Computed values

According to PBE, Mo2SiN [P4/mmm] has a V/N of 13 Å³/atom.
According to SevenNet-0 (machine-learned potential), Zn3GaAlO6 [R3m] has a bulk modulus K of 158 GPa.
At the PBE level, Sr2CrReO6 [Fm-3m] (-0.5% biaxial strain in the (001) plane) (remark: doubtful) shows a magnetic moment per atom of 0.1 μ_B/atom. As measured, Sr2CrReO6 (Fm-3m) has a saturation moment per atom of 0.129 μB (film, magnetometry).
At the B3LYP level, Sn2SeTe [R-3m] (on the lattice of Pb2SeTe) shows a calculated band gap E_g of 0.9 eV.
At the PBE0@PBE level, MoSeTe [P-3m1] (+1.2% biaxial strain in the (0001) plane) shows a calculated direct gap E_g,dir of 2.315 eV.
According to PBE, CaH12O6Br2 [P321] has a conduction-band effective mass of 0.41 m_0.
According to PBE, delta2-molybdenum mononitride (+1% uniaxial strain along [1-100]) has an E_strain of 1.335 meV per atom and a uniaxial normal stress (compression negative) of 4.530 GPa.
According to rev-vdW-DF2, ZnSnS2 [P4mm] has a V/N of 22 Å³/atom.
At the GFN1-xTB (tight binding) level, GaAl4As5 [Imm2] (+1% uniaxial strain along [001]) shows a V/N of 22 Å³/atom.
According to r2SCAN+rVV10, goethite (HFeO2) (spins ferromagnetic) has a largest local spin magnetic moment μ_spin of 4.184 Bohr magnetons. In experiments on HFeO2 (goethite, Pnma), the ordered moment is 3.8 μB (for Fe).
At the r2SCAN+SOC level, an atomically thin sheet of TiSTe (+1% uniaxial strain along a shortest lattice vector) shows an E_strain of 0.650 meV per atom and a uniaxial stress (tension positive) of 0.602 N/m.
At the PBEsol level, monoclinic zirconium oxide (+1.5% uniaxial strain along [010], other dimensions held) (remark: doubtful) shows a hole eff. mass (directional harmonic avg.) of 2.883 m_0.
According to r2SCAN, AuIn3 [P63/mmc] (remark: doubtful) has a DOS near E_F (about ±0.2 eV) of 0.417 states/eV per atom.
At the SevenNet-l3i5 (machine-learned potential) level, MgCdZn2S4 [Amm2] shows a VRH shear modulus G of 15.98 GPa and a modulus of elasticity (Hill average) of 43.62 GPa.
At the PBEsol level, CaZrPd4Bi2 [R-3m] (+1% biaxial strain in the (0001) plane) shows a unit-cell parameter a of 4.816 Å, a c of 23.75 Å, a ρ_calc of 10.18 g/cm³, a mean NN distance of 2.774 Å, a minimum first-shell coordination distance d_min of Bi of 2.792 Å and a maximum first-shell bond length around bismuth of 3.466 Å.
According to PBE, L10 titanium monoaluminide (at 3 GPa) has a V/N of 16 Å³/atom.